Computed values

compound	symmetry	theory	Tc (aniso. Eliashberg) [K]	lab value
hexagonal LuRh3B2	P6/mmm, No. 191	anisotropic Eliashberg theory in PBEsol	5.2	-
cubic CuGaAl	F-43m, No. 216	anisotropic Eliashberg theory in PBEsol	0.0	-
beta-WB	Cmcm	anisotropic Eliashberg theory in PBEsol	5.8	superconducting temperature 2.8 K (by magnetic measurements)
orthorhombic Na2PtH3	Immm, No. 71	anisotropic Eliashberg theory in PBEsol	0.2	-
antiperovskite La3AlN	Pm-3m, No. 221	anisotropic Eliashberg theory in PBEsol	0.3	-
rhombohedral LiCaLaIr3	R3m, No. 160	anisotropic Eliashberg theory in PBEsol	3.8	-
trigonal Li2Au3Sn	P-3m1, No. 164	anisotropic Eliashberg theory in PBEsol	0.8	-
LiY2Ga	Fm-3m	anisotropic Eliashberg theory in PBEsol	0.0	-